Compound; Symmetry; System; Method; Remark; Result; observed
Bi2Se2IBr; Pm; ε_[001] = +0.8%, uniaxial; rVV10; without LO-TO splitting; highest-frequency Γ mode without LO–TO splitting 166 cm⁻¹; -
TaNi2Al; Fm-3m; (001) plane strained biaxially by +1%; PET-MAD-S 1.6 (machine-learned potential); -; "ΔE vs. the undeformed cell 1.223 meV atom⁻¹; ⟨σ∥⟩ (tension positive) 1.523 GPa"; -
HfTiSi; P-62m; -; PBEsol+DMFT; -; "largest screened d-shell local moment in the paramagnetic phase 0.069 Bohr magnetons; max. instantaneous d moment 1.627 Bohr magnetons; ratio of the quasiparticle effective mass to the band mass 1.099"; -
rock salt scandium monoselenide; Fm-3m; (110) plane strained biaxially by +0.75%; SevenNet-l3i5 (machine-learned potential); without LO-TO splitting; highest-frequency Γ mode without LO–TO splitting 230 cm⁻¹; -
YbHgSn; P63mc; -; DFT-HSE06; -; computed VBM–CBM gap 0.00 eV; -
SrV2O6; C2/m; -; PET-OMat-S (machine-learned potential); -; volume per atom 17.2 Å³/atom; SrV2O6 (Pnma): volume 12.49 Å³/atom (diffraction)
Al5Ge; Cmmm; -; DFT-PBEsol; -; formation energy per atom 0.04 eV/atom; -
Ga2AlNAs2; I-4m2; external pressure of 2.5 GPa; PET-OMat-S (machine-learned potential); without LO-TO splitting; highest-frequency Γ mode without LO–TO splitting 460 cm⁻¹; -
cubic NiP2; Pa-3; -; DFT-PBEsol; -; "longitudinal acoustic velocity (polycrystalline average) 7.736 km s⁻¹; polycrystalline transverse sound velocity 4.535 km s⁻¹; Debye temperature from elastic wave velocities 635.0 K"; -
ZrMoCN; P-6; -; DFT-PBEsol; without LO-TO splitting; highest-frequency Γ mode without LO–TO splitting 815 cm⁻¹; -
ordered Hf0.5Ti0.5Ir3; Fm-3m; -; PBEsol+DMFT; -; "largest screened d-shell local moment in the paramagnetic phase 0.000 Bohr magnetons; max. instantaneous d moment 1.562 Bohr magnetons; ratio of the quasiparticle effective mass to the band mass 1.008"; -
LiBaAs; P-6m2; -; DFT-PBEsol; -; volume per atom 26.3 Å³/atom; -